At the r2SCAN meta-GGA level, PtCu3 in No. 194 shows a density ρ of 12.77 g/cm3, an average distance from each atom to its closest neighbor of 2.576 Å, an a of 5.223 Å, a cell parameter along the c axis of 4.245 Å and a shortest Pt nearest-neighbor distance of 2.612 Å.
At the r2SCAN meta-GGA level, ScNi2B2 in No. 15 shows a density ρ of 5.559 g/cm3, an average distance from each atom to its closest neighbor of 1.982 Å, an a of 8.218 Å, a b lattice parameter of 4.853 Å, a cell parameter along the c axis of 6.838 Å and a cell angle beta (conventional cell) of 126.3 degrees.
According to r2SCAN meta-GGA, Ga4N2AsSb in No. 25 has a density ρ of 5.694 g/cm3, an average distance from each atom to its closest neighbor of 2.157 Å, an a of 3.197 Å, a b lattice parameter of 8.281 Å, a cell parameter along the c axis of 5.547 Å and an average of the 2 shortest interatomic distances from the Ga site of 2.070 Å.
According to DFT (PBEsol), LaNbSe4 in C2/c has a density ρ of 5.895 g/cm3, an average distance from each atom to its closest neighbor of 2.592 Å, an a of 8.187 Å, a b lattice parameter of 14.28 Å, a cell parameter along the c axis of 6.421 Å and a cell angle beta (conventional cell) of 124.7 degrees.
At the r2SCAN meta-GGA level, Y4Te3SeS3 in No. 5 shows a density ρ of 4.844 g/cm3, an average distance from each atom to its closest neighbor of 2.762 Å, an a of 6.800 Å, a b lattice parameter of 13.91 Å, a cell parameter along the c axis of 6.816 Å and a cell angle beta (conventional cell) of 103.8 degrees.
At the r2SCAN meta-GGA level, Ta3Pb in P4/mmm shows a density ρ of 16.19 g/cm3, an average distance from each atom to its closest neighbor of 2.904 Å, an a of 3.530 Å, a cell parameter along the c axis of 6.172 Å and an average of the 14 shortest interatomic distances from the Pb site of 3.159 Å.
At the r2SCAN meta-GGA level, HfTiBS in No. 186 shows a density ρ of 7.656 g/cm3, an average distance from each atom to its closest neighbor of 2.362 Å, an a of 3.387 Å, a cell parameter along the c axis of 11.76 Å and an average of the 6 shortest interatomic distances from the B site of 2.309 Å.
At the r2SCAN meta-GGA level, YNi2Ge in P63/mmc shows a density ρ of 7.137 g/cm3, an average distance from each atom to its closest neighbor of 2.503 Å, an a of 4.052 Å and an average of the 6 shortest interatomic distances from the Ge site of 2.399 Å.
According to r2SCAN meta-GGA, GaAl4P4Bi in No. 160 has a density ρ of 3.779 g/cm3, an average distance from each atom to its closest neighbor of 2.399 Å, an a of 3.976 Å, a cell parameter along the c axis of 49.16 Å and an average of the 4 shortest interatomic distances from the Bi site of 2.637 Å.
At the DFT (PBEsol) level, In2Bi3SbTe2 in No. 1 shows a density ρ of 8.158 g/cm3, an average distance from each atom to its closest neighbor of 2.979 Å, an a of 4.373 Å, a b lattice parameter of 7.102 Å, a cell parameter along the c axis of 9.266 Å and a mean separation ⟨d⟩ between antimony and its 6 closest neighbors of 3.156 Å.
According to HSE06+D3, BeZnI3Br in P1 has a density ρ of 3.961 g/cm3, an average distance from each atom to its closest neighbor of 2.355 Å, an a of 6.134 Å, a b lattice parameter of 6.302 Å, a cell parameter along the c axis of 7.235 Å and a mean separation ⟨d⟩ between iodine and its 2 closest neighbors of 2.521 Å.
At the r2SCAN meta-GGA level, La2NiGaC in No. 123 shows a density ρ of 6.505 g/cm3, an average distance from each atom to its closest neighbor of 2.463 Å, an a of 5.433 Å, a cell parameter along the c axis of 3.618 Å and an average of the 22 shortest interatomic distances from the Ga site of 3.758 Å.
According to DFT (PBEsol), TiGe in No. 198 has a density ρ of 6.292 g/cm3, an average distance from each atom to its closest neighbor of 2.609 Å, an a of 5.029 Å and an average of the 13 shortest interatomic distances from the Ti site of 2.878 Å. When TiGe (orthorhombic, Pmm2) is measured, the density is 5.86 g/cm³.
At the r2SCAN meta-GGA level, Al2SSe2 in No. 44 shows a density ρ of 3.332 g/cm3, an average distance from each atom to its closest neighbor of 2.280 Å, an a of 3.828 Å, a b lattice parameter of 11.40 Å, a cell parameter along the c axis of 5.571 Å and an average of the 4 shortest interatomic distances from the Al site of 2.367 Å.
At the DFT (PBEsol) level, KBaSb in No. 194 shows a density ρ of 4.408 g/cm3, an average distance from each atom to its closest neighbor of 3.451 Å, an a of 5.638 Å, a cell parameter along the c axis of 8.160 Å and an average of the 3 shortest interatomic distances from the K site of 3.255 Å.
At the HSE06 hybrid DFT level, scheelite-type YVO4 shows a density ρ of 4.799 g/cm3, an average distance from each atom to its closest neighbor of 1.819 Å, an a of 5.018 Å, a cell parameter along the c axis of 11.20 Å and a mean separation ⟨d⟩ between vanadium and its 4 closest neighbors of 1.712 Å. When it is measured, a = 5.032, c = 11.233 Å (powder, synchrotron X-ray diffraction). When YVO4 (zircon type, I41/amd) is measured, the density is 4.25 g/cm³ (synthetic).
At the HSE06 hybrid DFT level, Cs2SrCaI6 in No. 225 shows a density ρ of 3.794 g/cm3, an average distance from each atom to its closest neighbor of 3.386 Å, an a of 12.64 Å and an average of the 2 shortest interatomic distances from the I site of 3.161 Å.
According to r2SCAN meta-GGA, Ta2Zr3 in No. 69 has a density ρ of 10.11 g/cm3, an average distance from each atom to its closest neighbor of 2.883 Å, an a of 3.362 Å, a b lattice parameter of 4.912 Å, a cell parameter along the c axis of 25.30 Å and an average of the 8 shortest interatomic distances from the Zr site of 3.068 Å.
At the r2SCAN meta-GGA level, CO2 in No. 33 shows a density ρ of 3.243 g/cm3, an average distance from each atom to its closest neighbor of 1.380 Å, an a of 4.069 Å, a b lattice parameter of 5.515 Å, a cell parameter along the c axis of 4.017 Å and an average of the 4 shortest interatomic distances from the C site of 1.391 Å. Experimentally, CO2 (solid, Pa-3) has a density of 1.594 g/cm³ (173 K).
According to r2SCAN meta-GGA, BaSnBiTaO6 in No. 8 has a density ρ of 7.599 g/cm3, an average distance from each atom to its closest neighbor of 2.094 Å, an a of 10.01 Å, a b lattice parameter of 6.005 Å, a cell parameter along the c axis of 6.439 Å and a cell angle beta (conventional cell) of 123.1 degrees.
At the r2SCAN meta-GGA level, CaPdAuP2 in No. 119 shows a density ρ of 7.591 g/cm3, an average distance from each atom to its closest neighbor of 2.519 Å, an a of 4.218 Å, a cell parameter along the c axis of 9.967 Å and an average of the 4 shortest interatomic distances from the Au site of 2.533 Å.
At the DFT (PBEsol) level, MgCdRh2N2 in No. 123 shows a density ρ of 7.683 g/cm3, an average distance from each atom to its closest neighbor of 2.029 Å, an a of 4.597 Å, a cell parameter along the c axis of 3.789 Å and an average of the 4 shortest interatomic distances from the Cd site of 2.299 Å.
At the HSE06 hybrid DFT level, Mg5Se4Te in R3m shows a density ρ of 3.381 g/cm3, an average distance from each atom to its closest neighbor of 2.594 Å, an a of 4.279 Å, a cell parameter along the c axis of 52.51 Å and an average of the 4 shortest interatomic distances from the Mg site of 2.624 Å.
At the r2SCAN meta-GGA level, SrCa2Bi2 in No. 164 shows a density ρ of 5.088 g/cm3, an average distance from each atom to its closest neighbor of 3.242 Å, an a of 5.213 Å, a cell parameter along the c axis of 8.124 Å and an average of the 7 shortest interatomic distances from the Bi site of 3.358 Å.